CsTlSn2S3(20-1) surface (space group C2) | r2SCAN+rVV10 | surface energy 0.28 J/m²
Be2SnGeP4 (space group I-42m) | r2SCAN | lattice thermal conductivity in its best direction at 300 K by the Boltzmann equation in r2SCAN 48.21 W/(m K) | rise in the lattice thermal conductivity in r2SCAN at 300 K with one isotope of each element 17.3 %
LaWB4 (space group Pbam) | r2SCAN, of the electrons alone, at long wavelengths | refractive index 5.240 | birefringence 0.440
WIrB4 (space group P-6m2) | r2SCAN | bulk modulus 316 GPa
CsHgBr3 (space group Pm-3m) | r2SCAN+rVV10 | volume 34.2 Å³ per atom [observed: volume = 38.42 Å³/atom (diffraction)]
B3AsSe2 (space group R3m), carriers: holes, per-atom: 0.1 | r2SCAN | superconducting temperature with 0.1 holes per atom in r2SCAN 4.3 K | superconducting temperature by anisotropic theory with 0.1 holes per atom in r2SCAN 4.7 K | electron-phonon coupling λ with 0.1 holes per atom in r2SCAN 0.50 | logarithmic mean energy of the phonons that couple with 0.1 holes per atom in r2SCAN 37.6 meV
KNaGa2Sb8 (space group Pmn21) | r2SCAN+rVV10 | formation energy -0.26 eV per atom
Mg2CrH6 (space group C2/c) | r2SCAN | largest atomic moment 1.38 μB | magnetisation 0.30 T | lead of parallel spins over the best other order 49 meV per magnetic atom
MnFeCo4GaSi(111) surface (space group P4/mmm) | r2SCAN | surface energy 2.46 J/m²
BaMg2WN4 (space group P3121) | DD-RSH-CAM with spin-orbit coupling | calculated band gap 4.01 eV
Zn(NO3)2 (space group R-3) | BSE on r2SCAN | linear dichroism of the N K edge 21.55 Mb | depth of the N K edge's first peak under the conduction band by the Bethe-Salpeter equation 5.6 eV
BiNbO4 (space group C2/c) | r2SCAN | formation energy -2.29 eV per atom
NaLuO2 (space group R-3m), gap: HSE06, wavelength: 589, thickness: 500 | r2SCAN with independent particles and HSE06's gap, where absorption reaches 1 per μm | photon energy at which absorption reaches 1 per μm 5.52 eV
ZnBeTe2 (space group P-4m2) | r2SCAN | formation energy -0.50 eV per atom
Sc4O4Se3 (space group Amm2) | r2SCAN | formation energy -2.89 eV per atom
LiAlSi (space group Cmmm) | r2SCAN, with independent particles | film's extinction coefficient k at 365 nm 2.69 | film's refractive index n at 365 nm 2.71
LiGaO2 (space group P41212) | HSE06 | net magnetic moment 0.00 μB per atom
Hf4Al4C5 (space group P-6m2) | r2SCAN | shear modulus 143 GPa | Young's modulus 340 GPa
CsTl3Sn4S6 (space group P21) | r2SCAN | electronic permittivity by r2SCAN 8.28
(SF3)(BF4) (space group R3m) | HSE06+D3 | volume 14.9 Å³ per atom [observed: (SF3)(BF4) (Pnma): volume = 13.77 Å³/atom (diffraction)]
LuYCu2O4 (space group P-3m1) | HSE06 | calculated least direct gap 4.09 eV | calculated band gap with spin-orbit coupling 3.97 eV
FeIn (space group P4/mmm), double counting: fixed, bands: pbesol, kelvin: 600 | PBEsol+DMFT at 600 K with a fixed double counting, paramagnetic, with an assumed rate for phonons | paramagnet's resistivity at 600 K by DMFT 207 μΩ cm | paramagnet's Seebeck coefficient at 600 K by DMFT -7 μV/K
DyCdGa (space group P63mc) | r2SCAN (remark: 4f levels left out) | calculated band gap 0.00 eV
CdI2-type HfSe2 | r2SCAN+rVV10 | volume 25.2 Å³ per atom
Ca2Mg2Cu3Zn12(10-11) surface (space group R-3m) | r2SCAN | surface energy 1.11 J/m²
In2Ga3O6N (space group P63mc) | r2SCAN | density 6.60 g/cm³ | energy above competing phases 14 meV/atom | cohesive energy 4.67 eV/atom
ScTi4C4O (space group I4/mmm) | r2SCAN | bulk modulus 235 GPa
Zn7CoTe8 (space group P-4m2) | Boltzmann equation in r2SCAN+rVV10 (remark: without scattering by spins) | ratio of the best direction's lattice thermal conductivity to the worst's at 300 K by the Boltzmann equation in r2SCAN 1.46 | lattice thermal conductivity in its worst direction at 300 K by the Boltzmann equation in r2SCAN 14.37 W/(m K) | mean lattice thermal conductivity at 300 K by the Boltzmann equation in r2SCAN 18.79 W/(m K) | mean lattice thermal conductivity in r2SCAN with dispersion forces at 300 K in grains of 50 nm 4.3 W/(m K)
Li2CuVSe2S2 (space group Cmm2) | HSE06 | calculated least direct gap 2.47 eV
LiCuO2 (space group C2/m), gap: own, wavelength: 365, period: 100, width: 30, height: 150 | Meep, on r2SCAN+U | wire-grid extinction ratio at 365 nm 19.1 dB | wire-grid transmittance at 365 nm 64 %
Rh2Si(30-32) surface (space group P-62m) | r2SCAN | surface energy 1.98 J/m²
MoF3 (space group R-3c) | r2SCAN+U | net magnetic moment 0.00 μB per atom